{"formula": "InGaSSe₂", "case": "two-dimensional structure, parallel bilayer, Se-on-Se stacking", "xc": "rev-vdW-DF2", "remark": "doubtful: the k-mesh, or the interpolation on it, may be too coarse", "workfunction [eV]": 4.50}
{"formula": "BiSbNb₂O₈", "sg": "Cm", "case": "superlattice with a 1 + 1 repeat", "xc": "GGA-PBEsol", "E_form [eV atom⁻¹]": -2.19}
{"formula": "Cu₂CdGeSe₂S₂", "sg": "Fmm2", "case": "superlattice with a 1 + 1 repeat", "xc": "HSE", "density ρ [g/cm³]": 5.123, "average nearest-neighbor distance [Å]": 2.339, "lattice parameter along the a axis [Å]": 7.956, "lattice parameter b [Å]": 8.020, "unit cell dimension c [Å]": 10.86, "average distance from Se to its 4 nearest neighbors [Å]": 2.475}
{"formula": "Cu₃Ag₃In₂", "sg": "R-3m", "case": "superlattice with a 1 + 1 repeat", "xc": "LDA", "calculated bandgap [eV]": 0.00}
{"formula": "TaCoPtAl", "sg": "Pmma", "xc": "r²SCAN", "E_form [eV atom⁻¹]": -0.41}
{"formula": "HfV₂P", "sg": "Cmcm", "xc": "r²SCAN", "volume per atom [A^3/atom]": 14.8}
{"formula": "LaYTa₂O₈", "sg": "Cm", "case": "superlattice with a 2 + 2 repeat", "xc": "HSE", "E_form [eV atom⁻¹]": -3.38}
{"formula": "HfCoB₃", "sg": "Cmcm", "xc": "HSE", "calculated bandgap [eV]": 0.00}
{"formula": "HfTiFe4Al2", "sg": "P4/nmm", "case": "2 + 2 superlattice", "xc": "GGA-PBEsol", "density of electronic states g(E) within roughly 0.4 eV on either side of the Fermi level [states/eV per atom]": 0.979, "spin polarization ratio near the Fermi energy [%]": -48.05, "largest on-site spin moment [Bohr magnetons]": 0.631}
{"formula": "AgCuAlGaSe₂Te₂", "sg": "C2", "case": "superlattice with a 1 + 1 repeat", "xc": "mBJ", "electron band mass [m₀]": 0.18}
{"formula": "KNaCd₂Bi₂", "sg": "P-3m1", "xc": "r²SCAN", "density of electronic states g(E) within roughly 0.4 eV on either side of the Fermi level [states/eV per atom]": 0.096}
{"formula": "Mn₂CoRhZn₄", "sg": "P4/mmm", "case": "superlattice with a 1 + 1 repeat", "xc": "GGA-PBEsol", "c44 [GPa]": 97.38, "Voigt-Reuss-Hill Poisson ratio ν_VRH": 0.331}
{"formula": "Nb2Te2S", "sg": "C2/m", "xc": "GAM", "density of electronic states g(E) within roughly 0.4 eV on either side of the Fermi level [states/eV per atom]": 0.385}
{"formula": "2H-Ag", "expt.": "Ag (fcc, Fm-3m): bulk modulus = 102 GPa (298 K, from elastic constants)", "xc": "r²SCAN", "K0 [GPa]": 102}
{"formula": "CaMnAsH", "sg": "P4/nmm", "xc": "SevenNet-l3i5 (machine-learned potential)", "volume per atom [A^3/atom]": 16.9}
{"formula": "SnSi2Ge2C", "sg": "Pm", "case": "1 + 1 superlattice", "xc": "r²SCAN", "remark": "doubtful: differences from other cells or methods may come from unequal k-meshes, smearings or other settings", "density of electronic states g(E) within roughly 0.4 eV on either side of the Fermi level [states/eV per atom]": 0.104}
{"formula": "Hf₂Ti₂PdCu", "sg": "Cmm2", "case": "superlattice with a 2 + 2 repeat", "xc": "r²SCAN", "density of electronic states g(E) within roughly 0.4 eV on either side of the Fermi level [states/eV per atom]": 0.632}
{"formula": "CdZn₅Se₃S₃", "sg": "R3", "case": "superlattice with a 1 + 1 repeat", "xc": "GLLB-SC", "calculated bandgap [eV]": 2.26}
{"formula": "Ag₂AlGaO₄", "sg": "P-3m1", "case": "superlattice with a 1 + 1 repeat", "xc": "MACE-MPA-0 (machine-learned potential)", "Hill-averaged shear modulus GH [GPa]": 61.74, "isotropic Young's modulus in the Voigt–Reuss–Hill (VRH) scheme [GPa]": 162.6, "Γ-point frequency of the computational cell's topmost phonon branch [1/cm]": 656.5, "Voigt-Reuss-Hill Poisson ratio ν_VRH": 0.317, "speed of sound (longitudinal, polycrystalline) [km/s]": 5.948, "shear sound speed (polycrystalline) [km/s]": 3.081}
{"formula": "LaLuO₃", "sg": "P2/c", "case": "superlattice with a 2 + 2 repeat", "xc": "r²SCAN", "electron band mass [m₀]": 1.64}
{"formula": "IrSnPb", "sg": "P4/mmm", "case": "superlattice with a 2 + 2 repeat", "xc": "GGA-PBEsol", "density of electronic states g(E) within roughly 0.4 eV on either side of the Fermi level [states/eV per atom]": 0.451}
{"formula": "Hg₄SrBiAs", "sg": "R-3m", "case": "superlattice with a 2 + 2 repeat", "xc": "GGA-PBEsol", "E_form [eV atom⁻¹]": -0.23}
{"formula": "MnFeNi₄Si₂", "sg": "P4/mmm", "xc": "HSE", "magnetization M [Bohr magnetons per atom]": 1.11}
{"formula": "BaSrZr₂As₄", "sg": "P-6m2", "case": "superlattice with a 1 + 1 repeat", "xc": "SevenNet-0 (machine-learned potential)", "Hill-averaged shear modulus GH [GPa]": 23.48, "isotropic Young's modulus in the Voigt–Reuss–Hill (VRH) scheme [GPa]": 61.95, "Γ-point frequency of the computational cell's topmost phonon branch [1/cm]": 195.5, "Voigt-Reuss-Hill Poisson ratio ν_VRH": 0.319, "speed of sound (longitudinal, polycrystalline) [km/s]": 3.990, "shear sound speed (polycrystalline) [km/s]": 2.056}
{"formula": "CoPdPt6Si2Ge2", "sg": "Pm", "case": "1 + 1 superlattice", "xc": "optB88-vdW", "density of electronic states g(E) within roughly 0.4 eV on either side of the Fermi level [states/eV per atom]": 0.330}
{"formula": "TaNbN₂", "sg": "Pmm2", "case": "superlattice with a 1 + 1 repeat", "xc": "GGA-PBEsol", "E_form [eV atom⁻¹]": -1.37}
{"formula": "Ag2AlGaS4", "sg": "P3m1", "case": "3 + 3 superlattice", "xc": "r²SCAN", "electron band mass [m₀]": 0.43}
{"formula": "VGeO₂", "sg": "R-3m", "xc": "GGA-PBEsol", "remark": "doubtful", "volume per atom [A^3/atom]": 11.1}
{"formula": "PdPtSi", "sg": "P4/nmm", "case": "1 + 1 superlattice", "xc": "r²SCAN", "E_form [eV atom⁻¹]": -0.71}
{"formula": "SiGeO₄", "sg": "I-4", "case": "superlattice with a 1 + 1 repeat", "xc": "GGA-PBEsol", "electron band mass [m₀]": 0.55}
{"formula": "MnCo2Sn", "sg": "Fm-3m", "expt.": "formation enthalpy = -62.41 kJ/mol (powder, 298 K, high-temperature direct synthesis calorimetry)", "xc": "r²SCAN", "E_form [eV atom⁻¹]": -0.15}
{"formula": "1T-MnSe₂", "sg": "P-3m1", "expt.": "MnSe2 (Pa-3): volume = 22.02 Å³/atom (diffraction)", "xc": "LDA", "volume per atom [A^3/atom]": 17.8}